Task: estimate the DFT (r2SCAN) result for ordered K₁.₅Na₀.₅S (space group P4̄m2).
Answer: V/N 31.4 Å^3/atom

When Fe2O3 (R-3c) is measured, the volume is 10.09 Å³/atom (diffraction).
Q: What does r2SCAN+rVV10 give for α-Fe2O3 (space group R-3c)?
A: The V/N is 9.9 Å^3/atom.

Task: estimate the DFT-PBE result for Lu₃AuN (space group Pm3̄m).
Answer: V/N 19.9 Å^3/atom

Task: estimate the DFT-PBE result for CaMg(TeO3)2 (space group P3m1).
Answer: V/N 17.5 Å^3/atom

Task: estimate the r2SCAN+rVV10 result for KInSn₂S₆ (space group C2/m).
Answer: V/N 24.3 Å^3/atom

Q: What does hybrid DFT (HSE06) give for CuNbN2 (space group R-3m)?
A: The V/N is 12.3 Å^3/atom.

Task: estimate the DFT-PBE result for ZnMnFeF₆ (space group C2/m).
Answer: V/N 12.7 Å^3/atom

When FeO(OH) (Cmc21) is measured, the volume is 9.32 Å³/atom (diffraction).
Q: What does r2SCAN+rVV10 give for gamma-FeO(OH) (space group Cmc21)?
A: The V/N is 9.1 Å^3/atom.